C44, by material and method

PbFCl-type BaIF
- calculated, r²SCAN+rVV10: 23 GPa
- calculated, DFT-PBEsol: 21.39 GPa
- calculated, PET-OMAD-S (machine-learned potential): 17.96 GPa
- expt.: 19.2 GPa (sound velocities)

EuTiO3 (Pm-3m)
- calculated, HSE06+D3: 125 GPa
- calculated, revPBE+D3: 95.2 GPa
- calculated, DFT (LDA): 97.4 GPa
- calculated, revPBE: 90.8 GPa
- calculated, rVV10: 92.4 GPa
- calculated, DFT-HSE06: 120 GPa
- calculated, DFT-PBE: 92.5 GPa
- calculated, DFT-r2SCAN: 107 GPa
- expt.: 116.3 GPa (cubic perovskite, single crystal, 288 K, resonant ultrasound spectroscopy)

Cs-I
- calculated, DFT-PBEsol: 1.46 GPa
- calculated, DFT (LDA): 1.93 GPa
- calculated, DFT-PBE: 1.41 GPa
- calculated, PET-OMat-S (machine-learned potential): -5.41 GPa
- calculated, PET-OMAD-S (machine-learned potential): -9.88 GPa
- calculated, PW91: 1.41 GPa
- calculated, DFT-r2SCAN: 1.21 GPa
- calculated, r²SCAN+D3: 1.3 GPa
- expt.: 1.48 GPa (bcc, single crystal, 78 K)

Ca3Cr2Si3O12 (Ia-3d)
- calculated, r²SCAN0: 92.5 GPa
- calculated, DFT-HSE06: 86.8 GPa
- calculated, DFT-PBE: 76.8 GPa
- calculated, PBE0: 87 GPa
- calculated, DFT (LDA): 83.8 GPa
- calculated, DFT-PBEsol: 79.4 GPa
- calculated, DFT-r2SCAN: 86.1 GPa
- calculated, B3LYP: 85.5 GPa
- expt.: 84 GPa (uvarovite, garnet, single crystal, 298 K)